Computed values

1. CuSn2O3 [P4mm], -1.5% uniaxial strain along [110]: r2SCAN+D3(BJ) volume 15.8 Å³/atom
2. trigonal Sn3Pt2Te10 [P-3m1, #164]: rev-vdW-DF2 volume 28.5 Å³/atom
3. cubic Sc3Zn [Pm-3m, #221]: optPBE-vdW volume 21.2 Å³/atom
4. hexagonal tantalum heminitride [P-31m, #162]: PET-OMat-S (machine-learned potential) volume 13.5 Å³/atom
5. anatase-type tin(IV) oxide [I4_1/amd, #141]: MS-B86bl volume 14.0 Å³/atom; vs measured: SnO2 (P42/mnm): volume = 11.91 Å³/atom (diffraction)
6. Kr [Im-3m]: rVV10 volume 43.3 Å³/atom
7. Ti3NbRu2 [P4/mmm]: DFT (LDA) volume 14.6 Å³/atom
8. scheelite-type calcium molybdenum oxide [I4_1/a, #88]: DFT-r2SCAN volume 13.0 Å³/atom; vs measured: volume = 12.99 Å³/atom (298 K, diffraction)
9. monoclinic AuGe4P2 [C2/m, #12]: DFT-HSE06 volume 19.8 Å³/atom
10. monoclinic Mg5Y [C2/m, #12]: BEEF-vdW volume 24.7 Å³/atom
11. monoclinic NiRh7Pd2 [C2, #5], (001) plane strained biaxially by +1.6%: PET-OMat-S (machine-learned potential) volume 14.3 Å³/atom
12. trigonal Ca3SeTe2 [P-3m1, #164]: M06-SX volume 30.6 Å³/atom
13. tetragonal LiAg2TaSe4 [P-42m, #111]: DFT-PBEsol volume 28.7 Å³/atom
14. monoclinic SbIn3S4Te2 [Cm, #8]: DFT-PBEsol volume 31.4 Å³/atom
15. rhombohedral Mo3Se4 [R-3, #148]: DFT-PBEsol volume 20.6 Å³/atom; vs measured: volume = 21.06 Å³/atom (diffraction)
16. trigonal Mg4Nb2O9 [P3, #143]: MACE-MPA-0 (machine-learned potential) volume 11.4 Å³/atom; vs measured: Mg4Nb2O9 (P-3c1): volume = 10.79 Å³/atom (diffraction)
17. cubic TaCu2 [Fd-3m, #227], (110) plane strained biaxially by +1.6%: ADP (force field) volume 14.5 Å³/atom
18. tetragonal Mn4VFeSi2N2 [I422, #97]: DFT-PBEsol (remark: doubtful) volume 10.2 Å³/atom
19. cubic SrNbF6 [Fm-3m, #225], under uniaxial strain of -3.6% in the [110] direction: SCAN+rVV10 volume 20.8 Å³/atom
20. tetragonal Rh5InAl4 [P4/mmm, #123]: DFT-r2SCAN volume 13.9 Å³/atom
21. cubic TiCoPtAl [F-43m, #216], under uniaxial strain of -2.4% in the [001] direction: PET-OMat-S (machine-learned potential) volume 14.0 Å³/atom
22. wurtzite GaAs [P63mc], +1.5% biaxial strain in the (11-20) plane: bond-order (force field) volume 23.2 Å³/atom; vs measured: unstrained GaAs (F-43m): volume = 22.59 Å³/atom (diffraction)
23. cubic MgTe (magnesium telluride) [F-43m, #216]: DFT-PBEsol volume 33.3 Å³/atom; vs measured: MgTe (P63mc): volume = 32.42 Å³/atom (diffraction)
24. rhombohedral Zr2AuGa3 [R-3m, #166]: DFT-PBEsol volume 17.1 Å³/atom
25. triclinic Sr4As2ClBr [P-1, #2], external pressure of 1.5 GPa: DFT-r2SCAN volume 30.5 Å³/atom
26. trigonal ZrSnPtS6 [P3m1, #156]: rev-vdW-DF2 volume 21.3 Å³/atom
27. tetragonal SNF [P-42_1c, #114]: rev-vdW-DF2 (remark: doubtful: two programs disagree under rev-vdW-DF2) volume 14.5 Å³/atom
28. monoclinic HfTi3Se8 [C2/m, #12], external pressure of 2 GPa: DFT-PBEsol volume 20.9 Å³/atom
29. delafossite copper aluminum dioxide [R-3m, #166], under uniaxial strain of +1% in the [0001] direction: DFT (LDA) volume 9.7 Å³/atom; vs measured: unstrained CuAlO2 (R-3m): volume = 10.04 Å³/atom (diffraction)
30. MgMnF6 [P312]: WC volume 11.1 Å³/atom
31. gamma-Cu3Sn [Fm-3m, #225]: MACE-MPA-0 (machine-learned potential) volume 14.5 Å³/atom; vs measured: Cu3Sn (Cmcm): volume = 14.29 Å³/atom (293 K, diffraction)
32. orthorhombic Ti2TaNbO8 [Pnc2, #30], external pressure of 12 GPa: DFT-r2SCAN volume 10.5 Å³/atom